Simulation summary

lithium tetrathioantimonate (#215); DFT-HSE06; calculated band gap 2.4 eV
SrNbNO2 (P4mm), on the lattice of BaNbNO2; DD-RSH-CAM; calculated band gap 3.9 eV; vs experimental value: unstrained SrNbNO2 (alloy, I4/mcm): band gap 1.9 eV (optical absorption edge)
BrClLuScTe₂ (#25), -1.5% biaxial strain in the (001) plane; r²SCAN+D3(BJ); calculated band gap 0.7 eV
BeTe₄Zn₃ (#121), -1% biaxial strain in the (001) plane; r²SCAN+D3(BJ); calculated band gap 2.3 eV
PdZnF6 (R-3); DFT-HSE06; calculated band gap 3.7 eV
MoO₆Y₃ (#148); DFT-HSE06; calculated band gap 3.0 eV
BaNb2O6 (P4/mmm); LC-ωPBE; calculated band gap 8.1 eV; vs experimental value: BaNb2O6 (C2221): band gap 3.77 eV (powder, diffuse reflectance)
Al₄FeIr₆Mn (#12); r²SCAN+rVV10; calculated band gap 0.0 eV